Computed values

Calculations on PtMoNb6 (space group #200) with PBEsol yield a ρ(300 K) of 56.3 μΩ-cm. With PET-MAD-S 1.6 (machine-learned potential), we obtain for Zn2Mg2La (space group #139) (remark: doubtful: the cell is unstable against strain in DFT) a second-order elastic constant C44 of 33.94 GPa and a Poisson's ratio from the Hill-averaged bulk and shear moduli of 0.356. Calculations on NbO (space group Pm-3m) (+3% biaxial strain in the (110) plane, other dimensions held) with r2SCAN yield a nearest-neighbor distance averaged over all atoms of 2.141 Å, a minimum first-shell distance around O of 2.141 Å and a distance from oxygen to the furthest atom in its first coordination sphere of 2.172 Å. With PBEsol, we obtain for Mn3Pd2PtNi6 (space group C2/m) a magnetic moment per atom of 1.18 Bohr magnetons per atom. Calculations on Fr2PIBr4 (space group #107) with PBE0 yield a second-order elastic constant C44 of 5.21 GPa, a highest Γ-point phonon frequency of the simulation cell of 346.8 cm⁻¹, an energy relative to the composition-weighted average of Fr2PBr5 and Fr2PI5 in their I4mm forms of 7.957 meV per atom, a Poisson's ratio from the Hill-averaged bulk and shear moduli of 0.266, a speed of sound (longitudinal, polycrystalline) of 1.798 km/s and a polycrystalline transverse sound velocity of 1.016 km/s. With PET-OMAD-S (machine-learned potential), we obtain for SnNb5 (space group #65) a compression modulus of 153 GPa. Calculations on Ga2BP3 (space group #36) (uniaxially strained by +1.5% along [010]) with LC-ωPBE yield a calculated lowest direct band-gap energy E_dir of 6.698 eV. Calculations on SrGeCl6 (space group #225) with HSE06 yield a calculated bandgap of 3.00 eV. Calculations on PdSb2 (space group #58) (+2.4% strain along the [010] axis, no transverse cell relaxation) with PBEsol yield a lowest ω_opt(Γ) (< 0 if imaginary) of 69.15 cm⁻¹. With HSE06, we obtain for Ti3W (space group Immm) a mean atomic volume of 16.7 Å3/atom. With DD-RSH-CAM, we obtain for Zn2KBO3Cl2 (space group #155) a calculated bandgap of 8.56 eV. In experiments on it, the optical gap is 6.42 eV (UV absorption edge). With r2SCAN, we obtain for SnZnBaSi2 (space group #119) (using the BaZnAlSi2 cell parameters) a D(E) averaged from about 0.2 eV below to about 0.2 eV above E_F of 0.466 states/eV per atom, a free-carrier plasma energy averaged over all directions of 5.018 eV, a free-carrier plasma energy in the ab plane of 4.778 eV, a Drude plasma frequency for light polarized along c of 5.467 eV, a ⟨ρλ⟩ (orientational average) of 13.48 10⁻¹⁶ Ω m² and a basal-plane ρλ of 16.52 10⁻¹⁶ Ω m². With r2SCAN, we obtain for MgZnGa4O8 (space group R3m) (remark: without LO-TO splitting) a highest phonon wavenumber at q = 0 (without LO–TO splitting) of 727 cm⁻¹. With PBEsol, we obtain for AlIr2MnY (space group #119) (remark: not the ground state) a magnetic moment per atom of 0.69 Bohr magnetons per atom. Calculations on Al2NiPtTi2 (space group #187) with PBEsol (remark: without LO-TO splitting) yield a highest phonon wavenumber at q = 0 (without LO–TO splitting) of 363 cm⁻¹. Calculations on GaAgZr6 (space group #200) with TM yield a D(E) averaged from about 0.2 eV below to about 0.2 eV above E_F of 0.953 states/eV per atom. With PBEsol, we obtain for TlLuS2 (space group #166) a compression modulus of 54 GPa. Calculations on ZnAuAgMgCa (space group #20) with PET-OMAD-S (machine-learned potential) yield a lowest ω_opt(Γ) (< 0 if imaginary) of 34.20 cm⁻¹. With PET-OMat-S (machine-learned potential), we obtain for NiCo3 (space group #221) a mean atomic volume of 10.8 Å3/atom. With r2SCAN+SOC, we obtain for Mo8NbTa (space group #65) ((001) plane strained biaxially by +2%, remaining dimensions unchanged) a strain energy E_s of 21.34 meV per atom and a mean in-plane stress σ_∥ (positive = tensile) of 10.29 GPa. Calculations on Pb3SO4I2 (space group Amm2) with r2SCAN yield a crystal density of 7.398 g cm⁻³, a nearest-neighbor distance averaged over all atoms of 2.304 Å, a cell length a of 5.560 Å, a lattice parameter b of 5.607 Å, a c of 13.99 Å and a mean distance d_avg of the 4 nearest atoms from the S site of 1.743 Å. With SevenNet-0 (machine-learned potential), we obtain for YLaK2O4 (space group #10) a compression modulus of 72 GPa. With r2SCAN, we obtain for Sn5GeSi3C (space group #8) (at p = 0.5 GPa) a mean atomic volume of 24.7 Å3/atom. With r2SCAN+rVV10, we obtain for Sn2Si3Ge3 (space group #6) (remark: doubtful: it includes the strain energy of another functional's geometry) an E_f of 0.12 eV/atom.